Compound  Symmetry  Theory  Volume [Å³/atom]  expt.
Zr2TcPd  #225  r2SCAN  18.0  -
Rb3Cd2CrCl9  #12  r²SCAN+U+rVV10  26.8  -
Tl5I3Br2  #12  r²SCAN+rVV10  39.3  -
Na2Al2Se3  #12  r2SCAN  24.3  -
LiUNpSe4  #74  r²SCAN+rVV10  29.2  -
Co3Sn7  #229  r2SCAN  19.3  -
RuOF2  Pca21  r²SCAN+rVV10  11.2  -
KRhP4O12  C2/m  r2SCAN  14.6  -
CoZn4  #87  r2SCAN  13.0  -
NiPt(NH3)4(C2O4)2·4H2O  I222  r²SCAN+U+rVV10  8.9  -
Cs2Hg2GeBr4  #139  r²SCAN+rVV10  32.9  -
C15H12F3N3  #2  r²SCAN+rVV10  9.3  -
Cr2Se3 (chromium(III) selenide)  #2  r2SCAN  20.4  Cr2Se3 (R-3): volume 19.49 Å³/atom (diffraction)
CdZnO2  R3m  r2SCAN  13.9  -
Co2Ni3As2  Ibam  r2SCAN  11.6  -
Rh3Zn  #12  r2SCAN  13.6  -